Formula & Space group & System & Functional & Remark & Volume [Å³/atom] & measured \\
\hline
Y2SeO5 & Aem2 & - & SevenNet-l3i5+D3(BJ) (machine-learned potential) & - & 15 & - \\
CsNa2Bi & R-3m & - & MS-PBEl & - & 44 & - \\
ordered Zr2.5Ti0.5Sn & I4/mmm & - & GAM & - & 22 & - \\
Ir2SnPb3 & Pn-3m & - & r2SCAN+SOC & - & 24 & - \\
TaPb2CGe2 & I-4m2 & - & DFT (PBEsol) & - & 22 & - \\
V10InGa & C2/m & -1% biaxial strain in the (100) plane & DFT (r2SCAN) & - & 14 & - \\
Cs2AuAs & Cmcm & - & DFT-LDA & doubtful: it relaxed to a cell whose proportions differ from the given one's by over 8% & 32 & - \\
WP & P63/mmc & started as wurtzite & r2SCAN-L & - & 18 & WP (Pnma): volume = 14.39 Å³/atom (diffraction) \\
Rb3RhF6 & R-3 & - & DFT (r2SCAN) & - & 19 & - \\
D022 NbPd3 & I4/mmm & -0.5% biaxial strain in the (110) plane & optB86b-vdW & - & 15 & unstrained NbPd3 (I4/mmm): volume = 15.01 Å³/atom (diffraction) \\
CaGa2SiN4 & I-42m & under an applied pressure of 3 GPa & r2SCAN+D3(BJ) & - & 11 & - \\
ordered AgZnAl0.5Ga0.5Se3 & P1 & - & hybrid DFT (HSE06) & - & 24 & - \\
TaNbC & P31m & - & hybrid DFT (HSE06) & - & 14 & - \\
ordered Sn0.5Ge0.5 & P3m1 & under an applied pressure of 3 GPa & hybrid DFT (HSE06) & - & 28 & - \\
LuCuO2 & P63/mmc & -1% (10-10) biaxial strain & DFT (PBEsol) & - & 14 & - \\
GeSb & Fm-3m & - & SCAN+rVV10 & - & 24 & - \\
HgMoO4 & C2/c & -1.2% (100) biaxial strain & vdW-DF3-opt1 & - & 13 & unstrained HgMoO4 (C2/c): volume = 13.58 Å³/atom (diffraction) \\
Ir2RhAl3 & Cmmm & - & DFT (PBEsol) & - & 13 & - \\
Hf3PtAl3Si2 & P-62m & - & MACE-MPA-0 (machine-learned potential) & - & 17 & - \\
GaRh3 & I4/mmm & - & hybrid DFT (HSE06) & - & 14 & - \\
In3Ga2AsBi4 & Imm2 & - & DFT (PBEsol) & - & 33 & - \\
AgAl & Pm & - & N12 & - & 16 & AgAl (R-3m): volume = 17.18 Å³/atom (diffraction) \\
La2Ni2Sn & Immm & - & DFT (PBEsol) & - & 21 & - \\
InAlNSb & P2221 & - & DFT (r2SCAN) & doubtful: it relaxed to a cell whose proportions differ from the given one's by over 8% & 21 & - \\
CuSbSe & Pnma & - & PET-OMAD-S (machine-learned potential) & - & 24 & - \\
WSTe & R3m & at 4.5 GPa & DFT-LDA & - & 19 & - \\
Te2O3F2 & P-1 & +2% (001) biaxial strain & BEEF-vdW & - & 17 & - \\
ordered In0.5Ga0.25Al0.25P0.75Sb0.25 & Cm & -1% (001) biaxial strain & hybrid DFT (HSE06) & - & 25 & - \\
VGaF6 & R-3 & - & CHGNet 0.3.0 (machine-learned potential) & - & 13 & - \\
ordered In0.25Ga0.25Al0.5N & I-4 & - & MS0 & - & 12 & - \\
BaSb2Al2O7 & R32 & uniaxial strain ∥ [11-20]: -2.4% & PET-OMat-S (machine-learned potential) & - & 18 & - \\
beta-Nb2N & P-31m & - & SCAN+rVV10 & - & 13 & - \\